| compound | space group | case | method | remark | result | lab value |
|---|---|---|---|---|---|---|
| V5MnCo4 | P4/mmm | - | DFT-PBEsol | - | magnetic moment 0.71 μB/atom | - |
| monoclinic Cd$_3$Au$_2$Ca$_2$ | #12 | - | DFT (r2SCAN) | - | theoretical density 8.203 g/cc; mean nearest-neighbour (NN) spacing 2.918 Å; cell length a 10.40 Å; lattice parameter b 4.511 Å; c-axis lattice parameter 7.477 Å; lattice angle β of the conventional cell 110.6 degrees | - |
| Ni2CuIn5 | Imm2 | at 4 GPa | N12 | - | N(E) within ~0.2 eV of E$_F$ 0.421 states/eV per atom | - |
| chalcopyrite SnZnAs$_2$ | - | +0.8% axial strain in the [110] direction | DFT (LDA) | - | calculated band gap 0.00 eV | unstrained SnZnAs2 (I-42d): band gap = 0.7 eV (polycrystal, thermal gap from Arrhenius slope of high-temperature conductivity) |
| rhombohedral BiGaTe$_2$ | #166 | - | DFT (r2SCAN) | - | calculated band gap 0.29 eV | - |
| orthorhombic AgNiBa$_4$O$_8$ | #65 | +1% axial strain in the [100] direction | DFT (r2SCAN) | - | cell length a 5.810 Å; lattice parameter b 12.99 Å; c-axis lattice parameter 5.731 Å; theoretical density 6.480 g/cc; mean nearest-neighbour (NN) spacing 2.163 Å; shortest bond length from Ba to its first coordination sphere 2.628 Å | - |
| tetragonal SnNiMn$_2$ | #123 | - | hybrid DFT (HSE06) | - | magnetic moment 2.38 μB/atom | SnNiMn2 (alloy, Fm-3m): saturation moment per atom = 0.7 μB (3 K, SQUID M(H) extrapolated from 7 T to zero field) |
| cubic IrRuMoNb | #216 | - | WC | doubtful: the smearing may have much effect on the result | maximum spin magnetic moment on a single atom 0.000 Bohr magnetons | - |
| Fe5PdNi6 | Cmmm | -4.5% uniaxial strain along [100] | vdW-DF2 | - | calculated band gap 0.00 eV | - |
| rhombohedral CrVTi$_3$N$_5$ | #160 | (0001) in-plane biaxial strain of +2% | DFT-PBEsol | - | cell length a 3.013 Å; c-axis lattice parameter 34.88 Å; theoretical density 5.751 g/cc; mean nearest-neighbour (NN) spacing 2.082 Å; shortest bond length from Ti to its first coordination sphere 2.094 Å; largest Ti–ligand distance in the first coordination shell 2.127 Å | - |
| trigonal Zr$_3$Hf$_2$N$_4$ | #164 | 12 GPa | DFT (r2SCAN) | - | cell length a 3.170 Å; c-axis lattice parameter 13.00 Å; theoretical density 10.08 g/cc; mean nearest-neighbour (NN) spacing 2.235 Å; shortest bond length from Hf to its first coordination sphere 2.201 Å; largest Hf–ligand distance in the first coordination shell 2.220 Å | - |
| monoclinic CrCsAs$_2$S$_7$ | #5 | - | PBEsol+SOC | not the ground state | maximum spin magnetic moment on a single atom 2.774 Bohr magnetons; largest orbital moment magnitude on any atom 0.024 Bohr magnetons | - |
| Ag5PO4F2 | Amm2 | - | hybrid DFT (HSE06) | - | V/N 14.5 A^3/atom | - |
| tetragonal Ac$_2$ZnO$_4$ | #139 | - | hybrid DFT (HSE06) | - | cell length a 3.960 Å; c-axis lattice parameter 13.23 Å; theoretical density 9.339 g/cc; mean nearest-neighbour (NN) spacing 2.223 Å; shortest bond length from O to its first coordination sphere 1.980 Å; largest O–ligand distance in the first coordination shell 2.451 Å | - |
| BaNiGe3 | I4mm | - | PBEsol+DMFT | - | maximum dynamically screened moment of a d shell in the paramagnetic state 0.044 Bohr magnetons; highest instantaneous on-site magnetic moment of the d electrons 0.979 Bohr magnetons; ratio of the quasiparticle effective mass to the band mass 1.101 | - |
| monoclinic B$_3$AlN$_2$As$_2$ | #6 | - | LAK | doubtful: it includes the strain energy of another functional's geometry | formation enthalpy -0.23 eV atom⁻¹ | - |
| orthorhombic TiIn$_2$N$_3$ | #65 | - | r2SCAN+SOC | - | formation enthalpy -0.35 eV atom⁻¹ | - |
| orthorhombic AuKS$_2$ | #63 | - | hybrid DFT (HSE06) | - | calculated E$_g$^dir 2.330 eV | - |
| orthorhombic SnAlLaCa | #38 | - | DFT-PBEsol | - | N(E) within ~0.2 eV of E$_F$ 0.608 states/eV per atom; Fermi velocity averaged over the Fermi surface 2.934 10⁵ m/s; isotropic shear modulus μ (Hill approximation) 28.13 GPa; Young's modulus (Voigt–Reuss–Hill average) 71.02 GPa; Poisson's ratio from the Hill-averaged bulk and shear moduli 0.263; polycrystalline longitudinal sound velocity 4.347 km/s | - |
| C8H6Se2 | P21/c | at 6 GPa | PET-OMat-S+D3(BJ) (machine-learned potential) | - | V/N 9.5 A^3/atom | - |
| cubic V$_2$RbCsN$_4$ | #216 | (001) in-plane biaxial strain of -1.2% | hybrid DFT (HSE06) | - | calculated E$_g$^dir 1.278 eV; strain energy 2.297 meV per atom; average in-plane stress (tensile positive) -1.697 GPa | - |
| monoclinic Sn$_2$S$_3$Se | #12 | (001) in-plane biaxial strain of +1% | vdW-DF-C09 | - | calculated band gap 0.71 eV | - |
| cubic FeMg$_2$H$_6$ | #225 | [110], [001] shear strain component = +6.75% | PBE0 | - | calculated band gap 4.62 eV | - |
| Ba3HfGeO7 | I4mm | - | DFT-PBEsol | - | formation enthalpy -2.85 eV atom⁻¹ | - |
| trigonal GaAlHf$_6$N | #156 | cell parameters taken from Hf$_6$InGaN | PET-OMat-S (machine-learned potential) | - | elastic constant C$_{44}$ 52.38 GPa; Poisson's ratio from the Hill-averaged bulk and shear moduli 0.281; polycrystalline longitudinal sound velocity 4.049 km/s; polycrystalline transverse sound velocity 2.235 km/s; θ$_D$ from elastic constants 278.1 K | - |
| tetragonal In$_2$Ir$_2$Ca | #139 | relaxed from Fmmm | MACE-MPA-0 (machine-learned potential) | - | bulk modulus B 87 GPa | - |
| NaAg2AlCl6 | R3 | +1.6% biaxial strain in the (10-10) plane | hybrid DFT (HSE06) | - | calculated E$_g$^dir 4.312 eV | - |
| Pb5SnZnSe7 | R3m | +2% uniaxial strain along [0001] | BEEF-vdW | - | V/N 30.0 A^3/atom | - |
| PtS2Cl6 | P-1 | at 2 GPa | r2SCAN+rVV10 | doubtful | reciprocal of the direction-averaged inverse hole effective mass 2.159 m₀ | - |
| rhombohedral Zn$_4$Cd$_2$MgTe$_7$ | #160 | (0001) in-plane biaxial strain of +0.75% | DFT-PBEsol | - | reciprocal of the direction-averaged inverse hole effective mass 0.226 m₀; strain energy 0.759 meV per atom; average in-plane stress (tensile positive) 0.607 GPa | - |
| Sr2AuGa | Amm2 | - | DFT (r2SCAN) | - | N(E) within ~0.2 eV of E$_F$ 0.768 states/eV per atom; Fermi velocity averaged over the Fermi surface 4.083 10⁵ m/s; isotropic shear modulus μ (Hill approximation) 12.19 GPa; Young's modulus (Voigt–Reuss–Hill average) 32.80 GPa; Poisson's ratio from the Hill-averaged bulk and shear moduli 0.345; polycrystalline longitudinal sound velocity 2.933 km/s | - |
| Cd2Zn8Se3STe6 | Pm | - | DFT (r2SCAN) | - | reciprocal of the direction-averaged inverse hole effective mass 0.303 m₀ | - |